* PtTaTe5 [P21/m]: HSE06+D3(BJ) DOS within ~0.4 eV of EF 0.211 states/eV per atom
* Ni4PdPt [F-43m]: DFT-r2SCAN DOS within ~0.4 eV of EF 1.353 states/eV per atom, spin polarization P close to the Fermi level -74.42 %, maximum site-projected spin moment 0.779 Bohr magnetons
* AlAg2CaS4 [I-42m], v_Ag⁰ center, supercell size: 32 atoms: DFT-PBEsol DOS within ~0.4 eV of EF 0.261 states/eV per atom
* Pt5MnP [P4/mmm]: DFT-HSE06 DOS within ~0.4 eV of EF 0.317 states/eV per atom, spin polarization P close to the Fermi level 13.21 %, maximum site-projected spin moment 4.458 Bohr magnetons; vs experiment: ordered moment 3.051 μB (for Mn, 9 K, powder neutron diffraction)